Within OFR2, CaMg4NbO6 (C2/m, no. 12) (remark: doubtful: it includes the strain energy of another functional's geometry) is found to have an energy of mixing from Mg5NbO6 and Ca5NbO6 in the C2/m structure of 5.104 meV/atom.

The Ge_Sn defect (site 2 of 2) in NbPd12Sn3 (P4/mmm, no. 123) (1 of 6 replaced) was studied in HSE06, where its density of states within about 0.4 eV of the Fermi level equals 0.258 states/eV per atom.

Within r²SCAN, the In_Al defect in Y2Co3AlGe4 (P-4m2, no. 115) (1 of 4 replaced) (remark: doubtful: the cells may be in different spin or electronic states, so their differences needn't come from the stated change) is found to have a substitution energy of 0.61 eV.

HfZr2Ti2N5 (Immm, no. 71) was studied in PET-OMat-S (machine-learned potential), where its lowest optical phonon at the zone centre (negative if imaginary) equals 118.8 cm⁻¹.

Within r²SCAN, the (010) surface of Pt3Ni2Al (Cmmm) (11.6 Å film) is found to have a net magnetic moment of 0.39 μB/atom.

K2AgCoH6(11-20) (P-3m1, no. 164) (thickness t = 11.2 Å) was studied in PBEsol, where its ionization energy equals 3.44 eV.

The neutral Nb_Mo defect in NbMo2Si6 (C222, no. 21) (36-atom host supercell) was studied in r²SCAN, where its density of states within about 0.4 eV of the Fermi level equals 0.267 states/eV per atom.

Within PBEsol+DMFT, Y3CoTe (P2_1/m, no. 11) is found to have a largest lasting moment of a d shell in the paramagnet of 0.163 μB, a largest instantaneous moment of a d shell of 1.453 μB and a mass enhancement of the quasiparticles of 1.107.

Ge2SbAsF10 (P1, no. 1) was studied in rev-vdW-DF2, where its volume equals 15.8 Å³/atom.

Within LDA, VInO3 (R3c, no. 161) is found to have a net magnetic moment of 0.40 μB/atom.

TiPtSi2 (Pmn2_1, no. 31) was studied in HISS+SOC, where its density of states within about 0.2 eV of the Fermi level equals 0.265 states/eV per atom.

A neutral H interstitial in MgCdSSe (P3m1) (48-atom cell) was studied in r²SCAN (remark: doubtful: the moment doesn't fit the electron count, so bands are partly filled on this k-mesh), where its net spin moment of the cell equals 0.778 μB and its largest spin moment on one atom equals 0.062 μB.

A slab cut parallel to the (100) plane of LuAu3 (t ≈ 7 Å, outermost Au atoms replaced with Ag) was studied in r²SCAN, where its work function equals 4.17 eV.

Au6CuAgSn6 (R3, no. 146) was studied in r²SCAN+SOC, where its calculated band gap equals 0.00 eV.

PZT 75/25 (Cm, no. 8) was studied in Hartree-Fock, where its bulk modulus equals 127 GPa.

As substituting for O in Li2O (Pnma) (1 in 16) was studied in SCAN0, where its calculated widest gap near the Fermi level equals 3.893 eV, its calculated gap between filled and empty levels equals 2.653 eV, its net spin moment of the cell equals 1 μB and its largest spin moment on one atom equals 0.370 μB. When undoped Li2O (Fm-3m) is measured, the band gap is 8.0 eV.

Within vdW-DF3-opt2, scandium nickel borocarbide(100) (I4/mmm, no. 139) (thickness t = 10.0 Å) is found to have a work function of 4.71 eV.

Within AM05, CrVO4-type PVO4 (remark: not the ground state) is found to have a largest spin moment on one atom of 1.886 μB. In experiments on PVO4 (Cmcm), the ordered moment is 0.8 μB (for V, at 2 K, by neutron diffraction, on a powder).

Within r²SCAN, Ba2InO3Br(100) (P4/nmm, no. 129) (thickness t = 8.5 Å) is found to have a surface energy of 0.70 J/m2.

Within HSE06, Sr2LaYO8 (Cm, no. 8) is found to have a calculated band gap of 0.00 eV.

Vanadium incorporated on the tantalum sublattice in Hf2Ta2CN3 (P-3m1, no. 164) (1 of 8 replaced) was studied in PBEsol, where its density of states within about 0.4 eV of the Fermi level equals 0.328 states/eV per atom.

The neutral Va_Ti defect (5-fold site) in Zr5Ti5Ge6 (Amm2, no. 38) (32-atom supercell, referenced to the pure elements) was studied in LDA (remark: doubtful: it includes the strain energy of another functional's geometry), where its formation energy equals 3.13 eV.

The Au_Cu defect in PdCuF6 (R-3, no. 148) (1 of 4 replaced) was studied in BEEF-vdW (remark: doubtful: a missing or small moment may come from starting with too little spin, or none), where its density of states within about 0.4 eV of the Fermi level equals 0.412 states/eV per atom, its spin polarisation near the Fermi level equals -52.95 % and its net spin moment of the cell equals 2.619 μB.

Within r²SCAN+rVV10, Ba2FeBiO6(110) (Fm-3m, no. 225) (thickness t = 8.7 Å) (remark: not the ground state; doubtful: it includes the strain energy of another functional's geometry) is found to have a surface energy of 0.96 J/m2.

Within PBEsol, Ti10ON (P-1, no. 2) is found to have a formation energy of -0.86 eV/atom.

BaSrGe3 (Cmcm, no. 63) was studied in r²SCAN+SOC (remark: doubtful: it includes the strain energy of another functional's geometry), where its formation energy equals -0.62 eV/atom.

Within PBEsol, Sc6TeS4 (C2/m, no. 12) is found to have a density of states within about 0.4 eV of the Fermi level of 0.572 states/eV per atom, a shear modulus (Hill average) of 48.33 GPa, a Young's modulus (Hill average) of 122.9 GPa, a highest zone-centre vibration of the computed cell of 350.1 cm⁻¹, a Poisson's ratio (Hill average) of 0.272 and a longitudinal speed of sound in a polycrystal of 6.120 km/s.

Within PBEsol, the neutral Va_Ra defect in Ra2FeTaO6 (Fm-3m, no. 225) (40-atom host supercell) (remark: not the ground state; doubtful: the cell isn't fully relaxed) is found to have a net spin moment of the cell of 18 μB and a largest spin moment on one atom of 3.613 μB.

Within PBEsol, the Fe_Al defect in La6Al2NO (Fm-3m, no. 225) (1 of 8 replaced) is found to have a density of states within about 0.4 eV of the Fermi level of 0.734 states/eV per atom, a spin polarisation near the Fermi level of -10.78 % and a largest spin moment on one atom of 3.060 μB.

Within HSE06, Pd5Cu4(110) (I4/mmm, no. 139) (thickness t = 17.0 Å) is found to have a calculated band gap of 0.00 eV.

Within PBEsol, the neutral Co_Rh defect in Rh4Co (I4/m, no. 87) (30-atom supercell, Co-rich conditions) is found to have a formation energy of 0.25 eV.

The O_F defect (5-fold site) in Fr4TlF5 (I4, no. 79) (1 of 15 replaced) was studied in r²SCAN, where its substitution energy equals 3.80 eV.